Calculated properties

Task: estimate the PET-OMat-S (machine-learned potential) result for FeAlNAs [P3m1, No. 156] (remark: not the ground state).
Answer: elastic constant C44 30.39 GPa, Poisson's ratio (Hill average) 0.377, longitudinal speed of sound in a polycrystal 4.804 km/s, transverse speed of sound in a polycrystal 2.133 km/s and elastic Debye temperature 285.7 K

Task: estimate the PET-OMat-S (machine-learned potential) result for ZnGeN$_{2}$ [R3m, No. 160].
Answer: elastic constant C44 69.00 GPa, Poisson's ratio (Hill average) 0.268, longitudinal speed of sound in a polycrystal 6.534 km/s, transverse speed of sound in a polycrystal 3.681 km/s and elastic Debye temperature 533.3 K

Task: estimate the SevenNet-0 (machine-learned potential) result for ordered MgSe$_{0.75}$Te$_{0.25}$ [P3m1, No. 156].
Answer: elastic constant C44 13.59 GPa, Poisson's ratio (Hill average) 0.331, longitudinal speed of sound in a polycrystal 4.303 km/s, transverse speed of sound in a polycrystal 2.164 km/s and elastic Debye temperature 236.0 K

Q: What does PET-OMat-S (machine-learned potential) give for In$_{2}$AlN$_{3}$ [P$\bar{3}$m1, No. 164]?
A: The elastic constant C44 is 100.7 GPa.

Task: estimate the MACE-MPA-0 (machine-learned potential) result for RbYHf$_{2}$O$_{6}$ [P4/mmm, No. 123].
Answer: elastic constant C44 66.49 GPa, Poisson's ratio (Hill average) 0.281, longitudinal speed of sound in a polycrystal 6.101 km/s, transverse speed of sound in a polycrystal 3.369 km/s and elastic Debye temperature 465.3 K

Q: What does SCAN give for bcc Ba?
A: The elastic constant C44 is 9.28 GPa, the Poisson's ratio (Hill average) is 0.218, the longitudinal speed of sound in a polycrystal is 2.147 km/s, the transverse speed of sound in a polycrystal is 1.290 km/s and the elastic Debye temperature is 105.8 K.
When it is measured, the C44 is 9.5 GPa (300 K, inelastic neutron scattering), the Poisson's ratio is 0.28 (bcc), the longitudinal speed of sound is 2080 m/s (bcc, 293 K), the transverse speed of sound is 1160 m/s (W type (bcc)) and the Debye temperature is 110 K (low temperature).

Task: estimate the PET-OMat-S (machine-learned potential) result for Al$_{3}$PAs$_{2}$ [I$\bar{4}$m2, No. 119].
Answer: elastic constant C44 53.11 GPa, Poisson's ratio (Hill average) 0.258, Vickers hardness (empirical estimate) 6.257 GPa, longitudinal speed of sound in a polycrystal 6.297 km/s, transverse speed of sound in a polycrystal 3.596 km/s and elastic Debye temperature 420.7 K

Task: estimate the AM05 result for Pt [Fm-3m].
Answer: elastic constant C44 82.90 GPa, Poisson's ratio (Hill average) 0.389, longitudinal speed of sound in a polycrystal 4.223 km/s, transverse speed of sound in a polycrystal 1.799 km/s and elastic Debye temperature 246.1 K
Experiment gives it a C44 of 76 GPa (fcc), a Poisson's ratio of 0.377 (cast), a longitudinal speed of sound of 4.08 km/s (ultrasonic), a transverse speed of sound of 1730 m/s (293 K) and a Debye temperature of 225 K (average value).

Task: estimate the GGA-PBEsol result for ordered Na$_{0.5}$Li$_{0.5}$S [P6$_{3}$/mmc, No. 194].
Answer: elastic constant C44 0.24 GPa, shear modulus (Hill average) 9.13 GPa and Young's modulus (Hill average) 25.06 GPa

Q: What does PET-OMAD-S (machine-learned potential) give for GaAlPSb [R3m]?
A: The elastic constant C44 is 28.56 GPa.

Task: estimate the r²SCAN result for W [Im-3m].
Answer: elastic constant C44 146.5 GPa
Experiment gives W (Im-3m) a C44 of 160.7 GPa (single crystal, 300 K, adiabatic).

Task: estimate the PET-MAD-S 1.6 (machine-learned potential) result for D022 TaAl$_{3}$.
Answer: elastic constant C44 106.7 GPa, Poisson's ratio (Hill average) 0.187, longitudinal speed of sound in a polycrystal 6.216 km/s, transverse speed of sound in a polycrystal 3.855 km/s and elastic Debye temperature 506.4 K

Q: What does PET-OMat-S (machine-learned potential) give for Ta$_{3}$W$_{3}$Al$_{2}$C$_{4}$ [P$\bar{3}$m1, No. 164]?
A: The elastic constant C44 is 147.7 GPa.

Q: What does SevenNet-l3i5 (machine-learned potential) give for Ti$_{4}$VCN$_{4}$ [R3m, No. 160]?
A: The elastic constant C44 is 131.3 GPa.

Q: What does SevenNet-l3i5 (machine-learned potential) give for IrVO$_{4}$ [P$\bar{4}$2$_{1}$m, No. 113] (remark: doubtful: it relaxed to a cell whose proportions differ from the given one's by over 8%)?
A: The elastic constant C44 is 71.60 GPa and the Poisson's ratio (Hill average) is 0.341.

Q: What does GFN1-xTB (tight binding) give for Al$_{4}$P$_{2}$AsSb [R3m, No. 160]?
A: The elastic constant C44 is 7.04 GPa, the Poisson's ratio (Hill average) is 0.390, the Vickers hardness (empirical estimate) is 2.485 GPa, the longitudinal speed of sound in a polycrystal is 5.163 km/s, the transverse speed of sound in a polycrystal is 2.191 km/s and the elastic Debye temperature is 262.4 K.